Computed values

At the rVV10 level, SbGaSe2Te (Cm) shows a volume of 27.9 Å3/atom.
According to r2SCAN+SOC, ZrPd2Cu (I4/mmm) has a volume of 15.5 Å3/atom.
According to r2SCAN+D3(BJ)-ATM, Ca2ScWO6 (C2/m) has a volume of 12.1 Å3/atom.
When ScCu2Ga (Fm-3m) is measured, the volume is 14.59 Å³/atom (diffraction). At the PET-OMAD-S (machine-learned potential) level, ScCu2Ga (P4/mmm) shows a volume of 14.9 Å3/atom.
According to HSE06, In5AlAs6 (P3m1) (-0.75% uniaxial strain along [1-100]) has a volume of 27.4 Å3/atom.
At the MACE-MPA-0 (machine-learned potential) level, AgSeO3 (P21/m) shows a volume of 13.6 Å3/atom.
According to PET-OMat-S (machine-learned potential), Y2Co3Ge (R-3m) has a volume of 15.8 Å3/atom.
At the PET-MAD-S 1.6 (machine-learned potential) level, InB3N2As2 (P3m1) shows a volume of 12.4 Å3/atom.
According to SevenNet-l3i5 (machine-learned potential), Pt2Ge (P63/mmc) (remark: doubtful: it relaxed to a cell whose proportions differ from the given one's by over 8%) has a volume of 15.8 Å3/atom.
According to PBEsol, Sr2ScAgO4 (P4/mmm) has a volume of 16.5 Å3/atom.
At the r2SCAN level, YWN3 (R3c) (-3% uniaxial strain along [11-20]) shows a volume of 12.2 Å3/atom.
According to r2SCAN, WMoO6 (R3m) (+1% uniaxial strain along [0001]) has a volume of 14.1 Å3/atom.